Computed values

compound, symmetry, case, theory, remark, result, observed
CaSiSeO6, P312, -, SevenNet-l3i5 (machine-learned potential), -, lowest ω_opt(Γ) (< 0 if imaginary) 168.0 1/cm, -
Ni2Mg, Pnma, -, HSE, without LO-TO splitting, top zone-centre optical mode 347 1/cm, -
SrCaPb2Te4, Imma, Imma order with 62% unlike pairs, HSEsol, -, calculated bandgap energy 1.62 eV, -
SnZnSi2O6, R3, -, MS2, -, CBM effective mass 0.94 m0, -
LaYMn4Si4, Cmmm, -, GGA-PBEsol, -, formation enthalpy -0.61 eV atom⁻¹, -
Bi3SnGaZn, Imm2, under +4.5% shear between [001] and [100], HSEsol, -, calculated bandgap energy 0.00 eV, -
C16H22Br6F2N2Sn, P-1, -, BEEF-vdW, -, volume 13.7 Å³/atom, "volume 12.91 Å³/atom (296 K, diffraction)"
InB4N2P3, R3m, -, r2SCAN+rVV10, -, density ρ 4.144 g cm⁻³; mean NN distance 1.814 angstrom; lattice parameter a 2.899 angstrom; lattice parameter c 46.08 angstrom; average In-site bond length (first coordination sphere) 2.250 angstrom, -
TiZr2Se3Te3, P3m1, at 4.5 gigapascals, HSE06+D3(BJ), -, electronic density of states near the Fermi level (within about 0.2 eV) 0.175 states/eV per atom, -
Fe2Ir7, P-31m, -, r2SCAN-L, not the ground state, calculated bandgap energy 0.00 eV, -
CoLaBa2O6, Fm-3m, (001) in-plane biaxial strain of -1%, vdW-DF2, -, electronic density of states near the Fermi level (within about 0.2 eV) 0.535 states/eV per atom; spin polarisation of the electronic states near the Fermi level -99.76 %; maximum atom-resolved spin moment 1.294 μB, -
ordered Mg0.4Hg0.4Zn0.2Te, R3m, -, HSE, -, electronic density of states near the Fermi level (within about 0.2 eV) 0.339 states/eV per atom, -
In2Te, Fmm2, under +1.8% shear between [100] and [010], GGA-PBEsol, -, calculated bandgap energy 0.00 eV, -
HfWN2, P-6, -1.6% biaxial strain in the (10-10) plane, MS1, -, electronic density of states near the Fermi level (within about 0.4 eV) 0.151 states/eV per atom, -
cubic perovskite MoBaO3, -, -, HSE, -, electronic density of states near the Fermi level (within about 0.4 eV) 0.286 states/eV per atom, -
ordered In0.5Ga0.5P, P3m1, -, LDA, -, volume 22.3 Å³/atom, -
Cd2Hg2SeTe3, Ima2, -, TM, doubtful: it includes the strain energy of another functional's geometry, E − E(Amm2 ordering) 6.823 meV per atom, -
SnTi3, Cmcm, (001) in-plane biaxial strain of -4.5%, r²SCAN, -, calculated bandgap energy 0.00 eV, -
AuCs5AsP, R-3m, "0% unlike-species pairs, R-3m ordering", HSE, -, E − E(R3m ordering) 0.932 meV per atom, -
Pt3Ti3Ge2Si, Imm2, (001) in-plane biaxial strain of -0.8%, HSE, -, "calculated direct gap Eg,dir 1.810 eV", -
SnTi2Pb3O9, Cm, under uniaxial strain of -3% in the [001] direction, r²SCAN, -, CBM effective mass 1.41 m0, -
NiNbGe2, P4/nmm, no spin, r²SCAN, -, calculated bandgap energy 0.00 eV, -
ZnCsP, P-6m2, under uniaxial strain of -0.8% in the [1-100] direction, r2SCAN0+SOC, -, calculated bandgap energy 2.29 eV, -
Ni5FeAs, P4/mmm, at 7.5 gigapascals, HSE, -, electronic density of states near the Fermi level (within about 0.2 eV) 0.155 states/eV per atom; spin polarisation of the electronic states near the Fermi level 3.63 %; maximum atom-resolved spin moment 3.547 μB, -